Computed values

At the DFT (LDA) level, calcium magnesium metasilicate (CaMgSi2O6) (#148) shows an electron effective mass of 0.57 m_e.
At the rev-vdW-DF2 level, a free-standing 2D crystal of In3GaSe3S (#8) (2 ML) shows a theoretical minimum direct band gap of 1.049 eV.
According to revTPSS, YBiO4 (#141) has a theoretical width of the largest electronic gap close to EF of 1.962 eV and a theoretical E_LUMO − E_HOMO of 1.140 eV.
According to DFT-PBEsol, rutile hafnium oxide(001) (4.8 Å thick) has an ionisation energy of 4.74 eV.
According to r2SCAN+D3(BJ)-ATM, In_Hf in HfZrS2Se2 (#156) (biaxial ε∥ = +2.4% on (0001), 11.1% In) has a theoretical width of the largest electronic gap close to EF of 0.775 eV and a theoretical E_LUMO − E_HOMO of 0.000 eV.
At the PBE+rVV10L level, a (001)-oriented surface of lutetium tantalate (LuTaO4) (#13) (10.5 Å thick) (remark: doubtful: it includes the strain energy of another functional's geometry) shows a surface energy per unit area of 1.53 J/m2.
At the DFT-PBE level, ordered Sn0.25Si0.75(11-20) (#156) (4.1 Å film with H-terminated surfaces) shows a distance between the slab's top and bottom atomic planes, not counting H of 2.147 Å and a smallest separation between two non-hydrogen atoms of 2.353 Å.
At the DFT-PBE level, SnGeSc4Te8 (#21) shows a density ρ of 5.458 g cm⁻³, a mean nearest-neighbour (NN) spacing of 2.907 Å, an a of 8.445 Å, a lattice constant b of 11.87 Å, a c-axis length of 8.450 Å and an average distance from Ge to its 6 nearest neighbors of 2.947 Å.
At the PBE+D3(BJ) level, a sheet of Sb2SeTe2 (R3m) (1 layer) shows a cleavage energy of 0.48 J/m2.
At the PET-OMat-S+D3(BJ) (machine-learned potential) level, cadmium chloride (CdCl2) (#166) shows a mean atomic volume of 25.2 A^3/atom. Measurements on it find a volume of 24.94 Å³/atom (diffraction).
According to DFT-PBEsol, rhombohedral aluminum carbide(11-20) (#166) (8.3 Å thick) has a surface energy per unit area of 1.99 J/m2.
At the DFT-PBEsol level, CdSnS3 (#148) (remark: doubtful: the gap is so narrow that the bands may be inverted) shows an electron effective mass of 0.06 m_e.
At the PET-OMat-S+D3(BJ) (machine-learned potential) level, Al2SbBi (#122) shows an E_form of 0.07 eV per atom.
At the PBE+D3(BJ) level, LaIBr (#187) (remark: doubtful) shows a DOS within ~0.4 eV of EF of 0.851 states/eV per atom.
According to DFT-PBEsol, tetragonal perovskite strontium hafnate(100) (8.6 Å thick) has a mean nearest-neighbour (NN) spacing of 2.107 Å, a film thickness (nucleus to nucleus) of 7.619 Å and a minimum interatomic distance of 1.930 Å.
At the DFT-r2SCAN level, SnSi2Ge3(11-20) (#156) (8.1 Å film with H-terminated surfaces) shows an EA of 3.26 eV.
At the r2SCAN+SOC level, La2Al2I (#194) shows a DOS within ~0.2 eV of EF of 0.363 states/eV per atom.
According to SevenNet-l3i5+D3(BJ) (machine-learned potential), a (11-20)-oriented surface of rubidium hexafluoroantimonate (RbSbF6) (#148) (7.7 Å thick) has a surface energy per unit area of 0.19 J/m2.
At the DFT-PBEsol level, IrPd2NiGe2 (#115) shows a DOS within ~0.2 eV of EF of 0.377 states/eV per atom.
At the PBE+D3(BJ) level, Sb_S in PtSTe (#156) (Sb doping level: 25%) shows an a of 3.868 Å, a c-axis length of 4.918 Å, a mean dopant–neighbour distance over the 3 closest atoms of 2.665 Å and a per-atom volume change ΔV/V0 of 5.946 %.
According to DFT-PBEsol, HfZrZn (#107) has a mean atomic volume of 19.4 A^3/atom.
At the DFT-PBE level, stage-1 LiC6(10-10) (11.2 Å thick) shows a surface energy per unit area of 3.67 J/m2.
At the MACE-MPA-0+D3(BJ) (machine-learned potential) level, HfSSe (#156) shows a mean atomic volume of 22.7 A^3/atom.
According to DFT-PBEsol, Zr_Ru in 4H-barium ruthenate (#194) (1-in-8 replacement) has an energy of substitution of -6.69 eV.
According to DFT-PBEsol, a (0001)-oriented surface of praseodymium (Pr) (#194) (8.3 Å thick) (remark: doubtful) has a magnetization M of 1.68 μB/atom.
At the DFT-PBEsol level, Al_Pb in a sheet of PbSb2Te4 (1-in-4 replacement) shows a workfunction of 4.51 eV.
According to DFT-PBEsol, v_Si (q = 0) (site 2 of 5) in Si5C3 (#6) (periodic cell with 32 atoms) (remark: doubtful: a label or description may not fit the structure that was computed) has a mean outward relaxation of the nearest neighbours around the defect of 0.351 Å.
According to DFT-PBE, a (001)-oriented surface of scandium aluminate (ScAlO3) (#12) (6.4 Å thick) has a mean nearest-neighbour (NN) spacing of 1.931 Å, a film thickness (nucleus to nucleus) of 4.187 Å and a minimum interatomic distance of 1.822 Å.
At the DFT-PBE level, v_Ge (q = 0) (site 3 of 3) in ordered Ge0.1875Si0.8125 (#8) (periodic cell with 32 atoms) shows a mean outward relaxation of the nearest neighbours around the defect of -0.246 Å and a largest atomic shift in the host crystal of 0.321 Å.
According to optB88-vdW, a free-standing 2D crystal of tantalum diselenide (TaSe2) (#194) (layer count 1) has an E_form of -0.76 eV per atom.
According to DFT-HSE06, the (11-20) surface of Al2O3 (R3m) (6.0 Å film) has an EA of 1.97 eV. Experiment gives Al2O3 (amorphous) an electron affinity of 3 eV.
According to revPBE, B27 iron monoboride has a magnetization M of 0.58 μB/atom. As measured, it has a saturation moment per atom of 0.56 μB (FeB type, bulk magnetic measurements).